OFR2 run on scandium tantalum nitride (ScTaN2) [#160] finished: calculated energy band gap = 0.00 eV
DFT-LDA run on Al4GaN2As3 [#160] (remark: doubtful: it includes the strain energy of another functional's geometry) finished: E_form = -0.48 eV/atom
HSE06 hybrid DFT run on zinc-blende BP, -2.4% uniaxial strain along [001], other dimensions held finished: calculated Eg^dir = 4.138 eV, E(ε) − E(0) = 7.750 meV/atom, axial stress under uniaxial loading (tensile positive) = -9.015 GPa; vs expt.: BP (F-43m): smallest direct gap = 4.25 eV (film, photo- and electroreflectance)
MACE-MPA-0 (machine-learned potential) run on intermetallic TiCoPtGa [#119], at 2 GPa finished: cell volume per atom = 13.8 A^3/atom
PBEsol+U run on ordered Ta0.5Nb0.5VO5 [#38] finished: cell volume per atom = 15.4 A^3/atom
DFT (PBEsol) run on Sn6S2Se3Te [#12] finished: mass per unit volume = 6.037 g/cm³, average nearest-neighbor distance ⟨dNN⟩ = 2.891 Å, lattice constant a = 18.33 Å, b lattice parameter = 4.201 Å, c lattice constant = 8.382 Å, lattice parameter β (conventional cell) = 103.5 degrees
EV93 run on sodium molybdenum thallium fluoride (NaMoTl2F6) [#225], +2% biaxial strain in the (111) plane finished: max. atomic spin moment ms = 2.608 μB
r²SCAN+D4 run on wurtzite InAs, -4.5% biaxial strain in the (0001) plane finished: cell volume per atom = 26.4 A^3/atom; vs expt.: unstrained InAs (F-43m): volume = 27.79 Å³/atom (diffraction)
r2SCAN meta-GGA run on zinc aluminum titanium oxide (ZnAl2TiO6) [#146] finished: mass per unit volume = 4.701 g/cm³, average nearest-neighbor distance ⟨dNN⟩ = 1.885 Å, lattice constant a = 4.929 Å, c lattice constant = 13.26 Å, mean interatomic distance between aluminum and its 6 nearest neighbouring atoms = 1.922 Å
DFT (PBEsol) run on MgY2SnN4 [I-42m] finished: bulk modulus B = 115 GPa
GW (G₀W₀@HSE06) run on LiGaSeS [I212121], -0.75% biaxial strain in the (001) plane finished: calculated energy band gap = 4.50 eV
MACE-MPA-0 (machine-learned potential) run on lead cadmium sulfide (PbCd3S4) [#8], +1% biaxial strain in the (100) plane finished: cell volume per atom = 27.8 A^3/atom
TM run on platinum boride (PtB) [#63] finished: cell volume per atom = 10.6 A^3/atom; vs expt.: PtB (P63/mmc): volume = 9.91 Å³/atom (diffraction)
r2SCAN meta-GGA run on Au [R-3m] (remark: doubtful) finished: ΔE vs. FCC = -0.15 meV/atom
r²SCAN+D3(BJ) run on 8H-ZnS [#186], -2.4% biaxial strain in the (10-10) plane finished: calculated Eg^dir = 2.833 eV; vs expt.: unstrained ZnS (8H, P63mc): band gap = 3.83 eV
r²SCAN+D3(BJ) run on PtSeSO8 [#8] finished: lattice constant a = 9.776 Å, c lattice constant = 4.653 Å, mass per unit volume = 4.816 g/cm³, average nearest-neighbor distance ⟨dNN⟩ = 1.607 Å, lattice parameter β (conventional cell) = 101.0 degrees, shortest bond length from O to its first coordination sphere = 1.417 Å
DFT-LDA run on ScZrRuCo [F-43m] (remark: without LO-TO splitting) finished: highest Γ-point phonon frequency = 262 cm⁻¹
EDIP (force field) run on 2H-SiC, +1.5% shear strain between [1-100] and [0001] finished: E(ε) − E(0) = 1.036 meV/atom, shear stress = 2.130 GPa
r²SCAN+D3(BJ) run on Sr2SeI2 [#164] (remark: without LO-TO splitting) finished: highest Γ-point phonon frequency = 167 cm⁻¹
B3LYP run on strontium magnesium arsenide (SrMg2As2) [#164] finished: calculated Eg^dir = 2.681 eV
DFT (PBEsol) run on intermetallic LiTiPdAl [#216] finished: elastic stiffness constant C44 = 113.5 GPa, isotropic Poisson ratio (VRH) = 0.245, longitudinal acoustic velocity (polycrystalline average) = 6.435 km/s, polycrystalline transverse sound velocity = 3.738 km/s, ΘD (elastic) = 511.1 K
PBEsol+D3(BJ) run on strontium silver silicide (SrAgSi3) [#107], -1.2% biaxial strain in the (110) plane finished: density of electronic states g(E) within roughly 0.2 eV on either side of the Fermi level = 0.239 states/eV per atom, E(ε) − E(0) = 2.384 meV/atom, direction-averaged in-plane stress σip (positive for tension) = -1.742 GPa
MACE-MPA-0 (machine-learned potential) run on intermetallic TaCr2Mn [#216] finished: cell volume per atom = 13.3 A^3/atom
HISS run on intermetallic Zr2RuCo3 [#166] (remark: doubtful: the cells may be in different spin or electronic states, so their differences needn't come from the stated change) finished: lowest zone-center optical phonon frequency (negative if imaginary) = 75.53 cm⁻¹
HSE06 hybrid DFT run on intermetallic Pd7Ni [#225] finished: calculated energy band gap = 0.00 eV
HSE06 hybrid DFT run on aluminum tin selenide (Al2SnSe) [#122] finished: calculated energy band gap = 1.59 eV
HSE06 hybrid DFT run on intermetallic SrPt3Tl2 [#191] (remark: without LO-TO splitting) finished: highest Γ-point phonon frequency = 173 cm⁻¹
SevenNet-0 (machine-learned potential) run on HfCdCu2Se2Te2 [#42], -0.5% biaxial strain in the (001) plane finished: E(ε) − E(0) = 0.154 meV/atom, direction-averaged in-plane stress σip (positive for tension) = -0.176 GPa
r2SCAN meta-GGA run on intermetallic HfIrPtNi [#47], on the lattice of TiIrPtNi finished: calculated energy band gap = 0.00 eV
r2SCAN meta-GGA run on VSrNO2 [#46] finished: mass per unit volume = 5.205 g/cm³, average nearest-neighbor distance ⟨dNN⟩ = 1.967 Å, lattice constant a = 5.339 Å, b lattice parameter = 5.357 Å, avg. NN distance at the V site (6 neighbors) = 1.964 Å
r2SCAN meta-GGA run on ordered Sn0.5Ge0.5 [#187], +1.5% uniaxial strain along [0001] finished: density of electronic states g(E) within roughly 0.2 eV on either side of the Fermi level = 0.027 states/eV per atom, E(ε) − E(0) = 2.327 meV/atom, axial stress under uniaxial loading (tensile positive) = 1.738 GPa
DFT-LDA run on LiCs2OCl [#123] (remark: doubtful) finished: hole eff. mass (directional harmonic avg.) = 1.114 mₑ